Calculated properties

Formula  Space group  Case  experiment  Functional  Remark  Result
cubic AlCu₇  Fm3̄m, #225  neutral Cu vacancy (next to 2 Al and 10 Cu), 32-atom cell  -  r2SCAN  -  DOS near E_F (about ±0.4 eV) 0.285 states/eV per atom
tetragonal Sn₃Te  P4/mmm, #123  substitutional I on the Te site, 1 in 8  -  SCAN+rVV10  doubtful: it includes the strain energy of another functional's geometry  energy of substitution 0.1 eV
rhombohedral Fe₆GaIr  R3̄m, #166  substitutional Hg on the Ga site, 1 in 4  -  MS1  -  DOS near E_F (about ±0.4 eV) 0.640 states/eV per atom; spin polarisation near the Fermi level -16.36 %; total spin moment m_s of the cell 62.94 Bohr magnetons; largest on-site spin moment 2.632 Bohr magnetons
orthorhombic ordered Cd₀.₅Hg₀.₅S₀.₅Se₀.₅  Pmn2₁, #31  -  -  PET-OMAD-S (machine-learned potential)  -  lowest optical phonon frequency at Γ (imaginary shown as negative) 20.41 cm-1
rhombohedral CaGa₄NiPd₂  R3̄m, #166  (101̄0) facet, 3.6 Å film  -  HSE06  -  electron work function 4.0 eV
C15 Co₂Ta  -  substitutional W on the Co site, 1 in 16  -  r2SCAN  -  energy of substitution 0.5 eV
SrCO3  Ama2  -  -  r2SCAN  doubtful  electron effective mass m* 0.78 m₀
tetragonal Pt₂Ru  I4/mmm, #139  neutral H interstitial, 27-atom cell, Ru-rich  -  r2SCAN  -  defect formation enthalpy ΔH_f 0.9 eV
rhombohedral AlOY₃  R3̄m, #166  -  -  r2SCAN  -  DOS near E_F (about ±0.4 eV) 0.582 states/eV per atom
triclinic CCrNTi  P1̄, #2  neutral C on the N site, 32-atom cell  -  PBEsol  doubtful: the cells may be in different spin or electronic states, so their differences needn't come from the stated change  DOS near E_F (about ±0.4 eV) 0.460 states/eV per atom; total spin moment m_s of the cell 0.069 Bohr magnetons; largest on-site spin moment 1.659 Bohr magnetons
orthorhombic CaGe₂O₅  -  substitutional Au on the Ca site, 1 in 4  -  PBEsol  doubtful  calculated widest band gap in the vicinity of the Fermi level 0.566 eV
IrTaTi₂  -  (110) thin film, about 9 Å thick  -  BLYP  -  DOS near E_F (about ±0.2 eV) 0.993 states/eV per atom
brookite titanium dioxide  -  -  band gap = 3.0 eV (brookite)  SCAN  -  calculated band gap 2.7 eV
tetragonal silver zinc phosphate  I4̄, #82  (100) facet, 12.8 Å film  -  LDA  -  calculated band gap 1.8 eV
Zr3In2Al  P4/mmm  (110) surface, 8.7 Å film  -  HSE06  -  calculated band gap 0.0 eV
monoclinic AgAl₅Cu₂  Cm, #8  neutral Al vacancy (next to 8 Al and 5 Cu), 24-atom cell  -  r2SCAN  -  mean outward displacement of first-shell atoms from the defect site -0.034 Å; largest displacement magnitude among host-lattice atoms 0.126 Å
monoclinic ordered In₀.₅Al₀.₂₅Ga₀.₂₅P₀.₅As₀.₅  P2, #3  -  -  HSE06  -  bulk modulus B_0 70 GPa
hexagonal Au₂Cu  P6̄2m, #189  (101̄0) facet, 19.5 Å film  -  r²SCAN+D3(BJ)  -  electron work function 4.9 eV
tetragonal Ge₂Hf₂Ta  P4/mbm, #127  -  -  SevenNet-0 (machine-learned potential)  -  formation energy per atom -0.6 eV per atom
AlAs₂Zr₆  -  (101̄0) thin film, about 13 Å thick (on the ordered crystal's own axes)  -  optB88-vdW  -  calculated band gap 0.0 eV
monoclinic ordered W₀.₅Mo₀.₅S₂  Cm, #8  substitutional Se on the S site (site 1 of 4), 1 in 24  undoped W0.5Mo0.5S2 (alloy, P63/mmc): band gap = 1.4 eV (photoluminescence at ambient conditions)  HSE06@PBE  -  calculated widest band gap in the vicinity of the Fermi level 1.422 eV; calculated energy of the lowest unoccupied state relative to the highest occupied state 1.422 eV
tetragonal Ag₈P  I4/mmm, #139  (110) facet, 12.1 Å film  -  HSE12s  doubtful: it includes the strain energy of another functional's geometry  E_surf 0.9 J m-2
rhombohedral Br₄CdMn  R3̄m, #166  neutral Br vacancy (next to 3 Cd), 24-atom cell  -  PBEsol+DMFT  -  largest local d moment surviving at long times in the paramagnet 4.878 Bohr magnetons; maximum short-time (τ = 0) d-shell moment 4.890 Bohr magnetons
Ba5Sr5Mg2  C2/m  neutral Ba vacancy (next to 4 Ba and 8 Sr), 36-atom cell  -  r2SCAN  -  DOS near E_F (about ±0.4 eV) 1.330 states/eV per atom